We ran MS1 on YCuInGa4 (P4/mmm) and found that its density of states within about 0.2 eV of the Fermi level is 0.386 states/eV per atom.
When iron monosulfide (P6_3/mmc) is calculated with r²SCAN, the volume is 12 Å³ per atom. When FeS (P-62c) is measured, the volume is 15.10 Å³/atom (diffraction).
We ran rev-vdW-DF2 on Mo2 Rh1 Ti3 (P4/mmm) and found that its density of states within about 0.2 eV of the Fermi level is 0.963 states/eV per atom.
When La2 Mg1 Sr1 (Pmm2) is calculated with PET-OMat-S (machine-learned potential), the energy of formation is 0.0 eV per atom.
We ran HSE on CaPb3Se4 (Cmmm) and found that its density is 7.060 g/cm³, its mean distance to the nearest neighbour is 3.036 Å, its lattice constant a is 8.678 Å, its lattice constant b is 12.25 Å, its lattice constant c is 4.326 Å and its mean distance from the Ca site to its 6 nearest neighbours is 3.011 Å.
We ran GGA-PBEsol on 4H-zinc monosulfide (P6_3mc) (external pressure of 5 GPa) and found that its calculated band gap is 2.4 eV. As measured, ZnS (4H, P63mc) at ambient pressure has a band gap of 3.85 eV.
When As4Se3 (R-3m) is calculated with MACE-MPA-0+D3(BJ) (machine-learned potential), the bulk modulus is 54 GPa.
We ran HSE on Be2 Mg2 S1 Te3 (P-4m2) and found that its lowest optical phonon at the zone centre (negative if imaginary) is 37.48 cm⁻¹.
We ran GGA-PBEsol on Mo4 Nb3 Ru1 (P4/mmm) and found that its density of states within about 0.2 eV of the Fermi level is 0.952 states/eV per atom.
We ran mBEEF on Al1 F6 Y1 (Fm-3m) ((001) in-plane biaxial strain of +1.5%) and found that its calculated band gap is 7.7 eV.
We ran AM05 on Ag1 Al1 Ge1 S4 (I-4) and found that its energy of formation is -0.5 eV per atom.
When ZrTiPd (P4/nmm) (-0.8% biaxial strain in the (001) plane) is calculated with GGA-PBEsol, the volume is 17 Å³ per atom.
When TiMnGa (I4mm) is calculated with HSE, the calculated band gap is 0.3 eV.
We ran HSE on Mn6 N1 (P-31m) (biaxially strained by +1.6% in the (0001) plane, cell otherwise fixed) and found that its density of states within about 0.2 eV of the Fermi level is 0.624 states/eV per atom, its energy relative to the unstrained cell is 10.75 meV/atom and its mean in-plane stress, positive in tension is 11.02 GPa.
When Cd5 S3 Te2 (I-4m2) (uniaxially strained by -0.75% along [001]) is calculated with HSE, the calculated smallest direct gap is 1.351 eV, the energy relative to the unstrained cell is 0.126 meV/atom and the uniaxial stress, positive in tension is -0.183 GPa.
When Ge3 S1 Se1 Te4 (P3m1) is calculated with rVV10, the density of states within about 0.2 eV of the Fermi level is 0.666 states/eV per atom.
We ran r²SCAN on Ag1 Au1 In1 Ni1 (F222) and found that its volume is 16 Å³ per atom.
We ran GGA-PBEsol on Mg2 O3 Zn1 (I4/mmm) (uniaxially strained by +1.6% along [001]) and found that its volume is 10 Å³ per atom.
When tantalum(IV) oxide (P-3m1) is calculated with HSE06+D3(BJ), the lowest optical phonon at the zone centre (negative if imaginary) is 353.4 cm⁻¹.
We ran HSE on Ga1 Mg3 N1 (Pm-3m) and found that its volume is 16 Å³ per atom.
We ran PET-OMat-S (machine-learned potential) on Cd1 Hg2 Te4 Zn1 (P-4m2) and found that its bulk modulus is 35 GPa.
We ran HSE on In1 Ta3 (P6_3/mmc) and found that its calculated band gap is 0.0 eV.
We ran PET-OMat-S (machine-learned potential) on Ca4 Cl5 Sb1 (Immm) and found that its energy of formation is -2.1 eV per atom.
We ran GGA-PBEsol on Ba2 Cu1 P2 Zn1 (P-6m2) and found that its lowest optical phonon at the zone centre (negative if imaginary) is 77.96 cm⁻¹.
When Mg1 O2 Rb2 (Ibam) is calculated with HSE, the volume is 19 Å³ per atom.
We ran HSE on MgNb2B6 (P6/mmm) and found that its bulk modulus is 260 GPa.
When TaRhPt2 (P4/mmm) is calculated with PET-OMAD-S (machine-learned potential), the volume is 15 Å³ per atom.
When PtPdNi2Si2 (P4mm) (+1.6% uniaxial strain along [001], other dimensions held) is calculated with GGA-PBEsol, the resistivity at 300 K is 13 μΩ cm.
We ran r²SCAN on Ge4 Hf3 Sb4 Zr1 (I4mm) and found that its volume is 21 Å³ per atom.
When Ta2O5 (Cmmm) is calculated with WC, the calculated smallest direct gap is 2.794 eV. Experiment gives Ta2O5 (Amm2) a band gap of 4.0 eV (powder, diffuse reflectance).
We ran DFT-LDA on As1 Cs1 Zn1 (P4/nmm) and found that its calculated band gap is 0.0 eV.
When Pb2 Se1 Sn2 Te3 (R3m) is calculated with MACE-MPA-0 (machine-learned potential), the energy of formation is -0.4 eV per atom.